compound & space group & system & functional & remark & result & measured \\
\hline
N & P-1 & -1.5% uniaxial strain along [010] & r2SCANh & - & calculated minimum direct band gap 8.707 eV & N2 (Pa-3): optical gap = 8.5 eV (film, 6 K, VUV absorption) \\
CsPH & C2/m & - & r2SCAN50 & - & calculated minimum direct band gap 3.566 eV & - \\
C12H12N2S2 & P-1 & at 3 GPa & HSE06+D3 & - & calculated minimum direct band gap 3.404 eV; hole effective mass (harmonic mean over directions) 1.501 m_0 & - \\
BiSb3S2Se2Te2 & Pm & - & rev-vdW-DF2 & doubtful: the gap is so narrow that the bands may be crossed or inverted & calculated minimum direct band gap 0.255 eV & - \\
Sr3Bi2O8 & R-3m & - & evGW0@PBEsol & - & calculated minimum direct band gap 3.307 eV & - \\
MgGa2O4 & R3m & - & HSE06 & - & calculated minimum direct band gap 4.320 eV & - \\
Co4P4Se3S & R3 & - & PBEsol & - & calculated minimum direct band gap 1.196 eV & - \\
Al4GaNP4 & Imm2 & +2% uniaxial strain along [001] & TASK & - & calculated minimum direct band gap 1.423 eV & - \\
Al2SnTe & I-42d & - & HSE06 & - & calculated minimum direct band gap 1.768 eV; hole effective mass (harmonic mean over directions) 0.215 m_0 & - \\
Pb4CdS3Se2 & I4/mmm & - & MVS & - & calculated minimum direct band gap 0.867 eV & - \\
C8H6I4 & P-1 & at 4.5 GPa & r2SCAN+D3(BJ) & - & calculated minimum direct band gap 2.501 eV & - \\
CaC2-II & C2/c & - & r2SCAN+SOC & - & calculated minimum direct band gap 2.880 eV & - \\
C10Cl8 & P21/c & - & DD-r2SCANH & - & calculated minimum direct band gap 4.177 eV & - \\
C46H26Br6N8O12 & P-1 & - & r2SCAN0 & - & calculated minimum direct band gap 3.107 eV & - \\
α-SnSe & - & - & HSE06 & - & calculated minimum direct band gap 1.412 eV; optical transition energy (median) 3.449 eV & smallest direct gap = 1.3 eV \\
Rb2K2AgAuP2 & Pm & +1.5% biaxial strain in the (010) plane & M06 & - & calculated minimum direct band gap 2.484 eV & - \\
Ag2ZnSiS4 & Pc & at 6 GPa & r2SCAN & - & calculated minimum direct band gap 2.624 eV & Ag2ZnSiS4 (Pc) at ambient pressure: optical gap = 3.28 eV \\
face-centered cubic Kr & - & - & sX-LDA & - & calculated minimum direct band gap 8.140 eV & band gap = 11.61 eV (solid) \\
HfO3 & Cmcm & +1% biaxial strain in the (010) plane & r2SCAN+D3(BJ) & - & calculated minimum direct band gap 3.833 eV & - \\
BeP2 & P2_1/c & at 10 GPa & PBEsol0 & - & calculated minimum direct band gap 2.322 eV & - \\
ScSb3Se4Te2 & Cm & - & HSE06+D3 & - & calculated minimum direct band gap 1.166 eV & - \\
chalcopyrite ZnSiP2 & I-42d & - & PBEsol & - & calculated minimum direct band gap 1.166 eV & smallest direct gap = 3.03 eV (80 K, thermoreflection) \\
GaAlPAs & Pmm2 & - & PBEsol & - & calculated minimum direct band gap 1.329 eV & - \\
SrAg2GeS4 & Pmn2_1 & -1.5% biaxial strain in the (100) plane & HSE06 & - & calculated minimum direct band gap 2.733 eV; E_strain 1.234 meV per atom; average in-plane stress (σxx + σyy)/2 (tensile > 0) -0.408 GPa & - \\